Computed values

According to evGW@r2SCAN, Sr2IrH5 (space group I4mm) (+2.4% uniaxial strain along [001]) has a calculated band-gap energy of 1.93 eV. According to DFT (LDA), BeLi2SiTe4 (space group I-4) has a calculated band-gap energy of 1.43 eV. In the lab, Ta2O5 (phase not stated) shows a band gap of 3.9 eV. At the DFT-HSE06 level, tantalum(V) oxide (space group Cmmm) shows a calculated band-gap energy of 3.64 eV. At the HISS level, Cu3PTe4 (space group P-43m) shows a calculated band-gap energy of 0.00 eV. Measurements on unstrained BaZnBO3F (P-6) find an optical gap of 5.56 eV (UV cut-off). At the DFT-HSE06 level, BaZnBO3F (space group P-6) (+2% biaxial strain in the (11-20) plane) shows a calculated band-gap energy of 5.33 eV. At the DFT-PBEsol level, Mg2Cd2Hg2Te3S3 (space group C2) shows a calculated band-gap energy of 0.71 eV. At the HISS level, ordered Zn0.5Hg0.5Se0.5Te0.5 (space group Cm) shows a calculated band-gap energy of 0.62 eV. According to DFT-HSE06, ordered In0.6Al0.4As0.6Sb0.4 (space group R3m) (-1.5% biaxial strain in the (10-10) plane) has a calculated band-gap energy of 0.20 eV. At the DFT-HSE06 level, ordered In0.6Ga0.2Al0.2P (space group Cm) shows a calculated band-gap energy of 1.98 eV. According to DFT-HSE06, Zr2AlN (space group C2/m) has a calculated band-gap energy of 0.00 eV. According to DFT-HSE06, ordered Sr0.75Ca0.25Br2 (space group I4/mmm) (+3% uniaxial strain along [001], other dimensions held) has a calculated band-gap energy of 5.02 eV. At the PBEsol+D3(BJ) level, Be3CdSe4 (space group P-43m) shows a calculated band-gap energy of 2.55 eV. According to DFT-HSE06, Pb3CdSSe3 (space group Cm) has a calculated band-gap energy of 1.28 eV. At the DFT (LDA) level, ordered W0.75Mo0.25Se2 (space group P-6m2) (on the lattice of W3MoS8) shows a calculated band-gap energy of 0.44 eV. According to DFT (LDA), InS3 (space group P1) has a calculated band-gap energy of 0.75 eV. At the DFT-HSE06 level, Ag3Cd2BiO6 (space group C2/m) (-3% biaxial strain in the (010) plane) (remark: doubtful) shows a calculated band-gap energy of 0.87 eV. At the MS2 level, Cs2SrSnCl6 (space group Fm-3m) shows a calculated band-gap energy of 3.81 eV. At the GW (G₀W₀@HSE06) level, ordered Al1.5Ga0.5S2Te (space group Cm) shows a calculated band-gap energy of 3.75 eV. According to B3LYP, AuNO2F6 (space group P2/m) (at 0.5 GPa) has a calculated band-gap energy of 4.30 eV. As measured, CdGa2O4 (Fd-3m) has a band gap of 3.5 eV (powder, diffuse reflectance). According to DSH, spinel cadmium gallate has a calculated band-gap energy of 4.52 eV. At the r2SCAN+rVV10 level, Ti4SnN2O (space group P-6m2) shows a calculated band-gap energy of 0.00 eV. At the DFT-PBEsol level, ordered Cd0.875Hg0.125Te (space group P3m1) shows a calculated band-gap energy of 0.34 eV. According to HSE12s, CuNiP (space group F-43m) has a calculated band-gap energy of 0.00 eV. Experimentally, Ti3Ir (Pm-3n) has a band gap of 0 eV (A15, a metal, no gap). At the WC level, A15 Ti3Ir shows a calculated band-gap energy of 0.00 eV. At the SG4 level, GeSi8C (space group R3m) (at 8 GPa) shows a calculated band-gap energy of 0.00 eV. According to GFN1-xTB (tight binding), Ge3C (space group R3m) has a calculated band-gap energy of 0.00 eV. At the GAM level, Sr2SbAsH2 (space group Pm) shows a calculated band-gap energy of 0.27 eV. At the DFT-HSE06 level, HfVGe2 (space group Imm2) (remark: doubtful: it relaxed to a cell whose proportions differ from the given one's by over 8%) shows a calculated band-gap energy of 0.00 eV. At the DFT-HSE06 level, Mg2Hf4CN (space group P-3m1) (on the lattice of Mg2Ti4CN) shows a calculated band-gap energy of 0.00 eV. At the DFT (LDA) level, Ge2Zn3O5 (space group Cm) shows a calculated band-gap energy of 1.96 eV. At the Hartree-Fock level, In2AlNAs2 (space group I-4m2) (+1% biaxial strain in the (001) plane) shows a calculated band-gap energy of 5.63 eV. At the DFT-HSE06 level, HfTi4Mn (space group P-1) shows a calculated band-gap energy of 0.00 eV.